Simulation summary

| formula | symmetry | system | method | remark | volume [Å³/atom] | experimental value |
|---|---|---|---|---|---|---|
| IrRuMoO6 | P-3m1 | pressurized to 2 GPa | MACE-MPA-0 (machine-learned potential) | - | 10.1 | - |
| TiTaSi4 | P2/c | - | r2SCAN meta-GGA | - | 14.2 | - |
| Rh5Ge | C2/m | - | DFT (PBEsol) | - | 13.6 | - |
| CaB2S4 | Cccm | - | MS-PBEl | - | 18.7 | - |
| cubic perovskite SrFeO3 | Pm-3m | -1% biaxial strain in the (111) plane | CHGNet 0.3.0 (machine-learned potential) | - | 11.9 | - |
| Sc6C | P-31m | - | MACE-MPA-0 (machine-learned potential) | - | 21.7 | - |
| AuMgBaSi2 | I-4m2 | - | r2SCAN+rVV10 | - | 21.7 | - |
| Hf2Zr2S7Se | Cm | pressurized to 4 GPa | PET-OMat-S+D3(BJ) (machine-learned potential) | - | 21.0 | - |
| InAl3As2P2 | P3m1 | -1.5% uniaxial strain along [11-20] | r2SCAN meta-GGA | - | 22.7 | - |
| LaAgK2Cl6 | Fm-3m | - | PET-OMat-S+D3(BJ) (machine-learned potential) | - | 31.6 | - |
| V2FePt9 | P4/mmm | - | HSE12 | doubtful: the cell isn't fully relaxed | 14.8 | - |
| GaAl3P4S12Se4 | P1 | biaxially strained by -1% in the (001) plane | PET-MAD-S 1.6 (machine-learned potential) | - | 23.7 | - |
| AgPtF6 | R-3 | pressurized to 4 GPa | PET-OMat-S (machine-learned potential) | - | 13.2 | - |
| Al4Ti8CN3 | P-3m1 | -1% [1-100] uniaxial strain | r2SCAN meta-GGA | - | 13.2 | - |
| Sc2FeAlC | P4/mmm | at 9 GPa | r2SCAN meta-GGA | - | 14.1 | - |
| NiLiS2 | C2/m | pressurized to 6 GPa | DFT (PBEsol) | - | 13.1 | - |
| Pt6CrV | P4/mmm | biaxially strained by -1.5% in the (001) plane | BEEF-vdW | - | 15.0 | - |
| C2H6Cl5TaTe | Cmc21 | pressurized to 3 GPa | HSE06+D3(BJ) | - | 14.8 | C2H6Cl5TaTe (Cmc21) at ambient pressure: volume = 17.25 Å³/atom (100 K, diffraction) |
| MoNb3N4 | P-6m2 | biaxially strained by +1.5% in the (0001) plane | rSCAN | - | 10.7 | - |
| Al2Ga3Zr3 | Pmmm | - | HSE06 hybrid DFT | - | 18.2 | - |
| Ga7InTe3Se5 | P3m1 | biaxially strained by -3% in the (0001) plane | HSE06+D3 | - | 26.5 | - |
| SiGe | P-6m2 | - | DFT (PBEsol) | - | 21.2 | - |
| RbCuSe | P63/mmc | - | DFT-LDA | - | 24.1 | - |
| Cu2ZnSnS4 (CZTS) | I-42m | +1.5% [110] uniaxial strain | DFT-LDA | - | 19.3 | unstrained Cu2ZnSnS4 (I-4): volume = 20.02 Å³/atom (293 K, diffraction) |